When cubic perovskite SrNbO3 (Pm-3m) (-1% biaxial strain in the (001) plane) is calculated with r2SCAN, the atomic volume is 13 Å³ per atom. Experimentally, unstrained SrNbO3 (Pnma) has a volume of 13.07 Å³/atom (diffraction). When Ca2AlTaO6 (Fm-3m) is calculated with HLE17, the threshold energy for strong absorption (10 per micrometer) is 4.638 eV, the 589 nm reflectivity is 12.66 %, the RI at 589 nm is 2.105, the k at 589 nm is 0.000, the RI at 193 nm is 1.918 and the k at 193 nm is 0.784. We ran r2SCAN on TlNaZn3O4 (Cm, no. 8) and found that its crystal density is 6.493 g/cc, its mean nearest-neighbor separation is 2.052 Å, its unit-cell parameter a is 11.96 Å, its cell length b is 3.421 Å, its c is 8.389 Å and its conventional unit cell angle β is 133.4 degrees. We ran HSE06+BSE on ordered Cd0.25Mg0.75S (Pmm2, no. 25) and found that its 589 nm reflectivity is 16.04 % and its RI at 589 nm is 2.336.